Calculated properties

Task: estimate the r2SCAN meta-GGA result for monoclinic CsGaSe2 in C2/c (at 1.5 GPa).
Answer: calculated band-gap energy 2.93 eV

Q: What does PET-OMAD-S (machine-learned potential) give for orthorhombic TiIrRhPt in Pmmm (-1.5% uniaxial strain along [100])?
A: The volume is 14.0 Å^3/atom.

Q: What does r2SCAN meta-GGA give for orthorhombic PdCuZn2 in Pmmn?
A: The calculated band-gap energy is 0.00 eV.

Q: What does r2SCAN meta-GGA give for orthorhombic NbW in Imma?
A: The a is 4.552 angstrom, the lattice parameter b is 4.562 angstrom, the c-axis length is 6.449 angstrom, the crystallographic density D_x is 13.72 g/cm^3, the average distance from each atom to its closest neighbor is 2.789 angstrom and the avg. distance from W to its 8 NNs is 2.791 angstrom.

Q: What does DFT (PBEsol) give for monoclinic Ni2Cl5F3 in Cm (on the lattice of Pd2Cl5F3)?
A: The lowest q = 0 optical phonon frequency ν_opt (minus sign if imaginary) is 31.58 cm-1.

Task: estimate the PET-MAD-S 1.6 (machine-learned potential) result for tetragonal NaLiRaSnSe4 in I-4.
Answer: volume 29.9 Å^3/atom

Task: estimate the PET-MAD-S 1.6 (machine-learned potential) result for VRu2Hg in Fm-3m (at 10 GPa).
Answer: lowest q = 0 optical phonon frequency ν_opt (minus sign if imaginary) 121.8 cm-1

Task: estimate the r2SCAN meta-GGA result for trigonal Ba2SrO3 in P-3m1.
Answer: θ_D^el 334.7 K

Q: What does DFT (PBEsol) give for trigonal RbHgScF6 in P312 (+2.4% uniaxial strain along [11-20])?
A: The energy relative to the unstrained structure is 0.955 meV atom⁻¹ and the axial stress under uniaxial loading (tensile positive) is 0.696 GPa.

Q: What does HSE06 hybrid DFT give for orthorhombic TaNb2Cu6In3 in Cmmm?
A: The calculated band-gap energy is 0.00 eV.

Q: What does r2SCAN meta-GGA give for rhombohedral In4Al3N2Sb5 in R3m?
A: The DOS within ~0.4 eV of E_F is 0.178 states/eV per atom.

Q: What does SG4 give for monoclinic MgPbZnSnTe4 in P2/m?
A: The E_form is -0.37 eV/atom.

Task: estimate the DFT (PBEsol) result for rhombohedral CdZnIn4O8 in R3m (+1.6% biaxial strain in the (0001) plane, other dimensions held) (remark: without LO-TO splitting).
Answer: maximum zone-center phonon frequency (no LO-TO splitting) 584 cm-1

Q: What does HSE06+D3(BJ) give for trigonal HfTi2Te6 in P-31m (-3% biaxial strain in the (0001) plane) (remark: doubtful)?
A: The energy relative to the unstrained structure is 16.02 meV atom⁻¹.

Task: estimate the vdW-DF3-opt2 result for Pt2Mo-type VNi2 in Immm (+3% uniaxial strain along [001]).
Answer: volume 11.3 Å^3/atom
Experimentally, unstrained VNi2 (Immm) has a volume of 11.57 Å³/atom (diffraction).

Task: estimate the PBE0-1/3 result for orthorhombic Mg2NiO3 in Immm (-1.5% uniaxial strain along [100]).
Answer: maximum zone-centre phonon frequency ω_max of the modelled cell 601.0 cm-1, maximum local spin moment 1.755 μ_B, energy relative to the unstrained structure 2.158 meV atom⁻¹ and axial stress under uniaxial loading (tensile positive) -5.109 GPa

Task: estimate the DFT (PBEsol) result for tetragonal Sc2RhAu in P4/mmm.
Answer: C13 114.6 GPa, C33 171.1 GPa, C44 49.36 GPa, Hill-averaged Poisson ratio 0.365, polycrystalline P-wave velocity 4.487 km s⁻¹ and aggregate shear-wave velocity V_S 2.071 km s⁻¹

Task: estimate the r2SCAN meta-GGA result for tetragonal BaGa2Sb in P4mm.
Answer: E_form -0.51 eV/atom

Q: What does HSE06 hybrid DFT give for rhombohedral Sc2GeSnO6 in R3?
A: The calculated band-gap energy is 3.24 eV.

Q: What does r2SCAN meta-GGA give for SrAuSb in P-6m2 (+1.6% uniaxial strain along [11-20], other dimensions held)?
A: The lowest q = 0 optical phonon frequency ν_opt (minus sign if imaginary) is 33.69 cm-1.

Task: estimate the HSE06 hybrid DFT result for trigonal Co2Al2Si in P-3m1 (-2% uniaxial strain along [0001]).
Answer: volume 12.4 Å^3/atom

Q: What does optB86b-vdW give for monoclinic In5N2PSbAs in Cm?
A: The DOS within ~0.2 eV of E_F is 0.144 states/eV per atom.

Q: What does LDA+U give for trigonal Zn2Al2Se3Te2 in P-3m1 (remark: without LO-TO splitting)?
A: The maximum zone-center phonon frequency (no LO-TO splitting) is 456 cm-1.

Task: estimate the HISS result for rhombohedral In2Ga2P3As in R3m.
Answer: calculated band-gap energy 1.54 eV

Q: What does MS-B86bl give for orthorhombic Cd2Sn2SSe2Te in Pmm2 (remark: doubtful: it includes the strain energy of another functional's geometry)?
A: The E_form is -0.32 eV/atom.

Task: estimate the OFR2 result for HfTi2O in Cmmm.
Answer: DOS within ~0.2 eV of E_F 0.489 states/eV per atom and average electron speed at the Fermi level 3.455 10⁵ m/s

Task: estimate the r²SCAN+D3(BJ) result for orthorhombic Mg2Zn2S3Te in Amm2 (-1.2% uniaxial strain along [010]).
Answer: volume 22.9 Å^3/atom

Q: What does DFT (PBEsol) give for Sc2SbTe in P4/mmm?
A: The volume is 24.4 Å^3/atom.

Q: What does MACE-MPA-0 (machine-learned potential) give for cubic K6OSI2 in Fm-3m?
A: The volume is 36.0 Å^3/atom.

Q: What does HSE06 hybrid DFT give for Fe2P-type Pd2Si?
A: The DOS within ~0.2 eV of E_F is 0.163 states/eV per atom.

Task: estimate the HSE12 result for cubic VGe in P213.
Answer: calculated band-gap energy 0.00 eV

Q: What does r2SCAN meta-GGA give for orthorhombic Sr2Zn2Al in Immm?
A: The a is 4.517 angstrom, the lattice parameter b is 5.824 angstrom, the c-axis length is 10.06 angstrom, the crystallographic density D_x is 4.179 g/cm^3 and the average distance from each atom to its closest neighbor is 2.918 angstrom.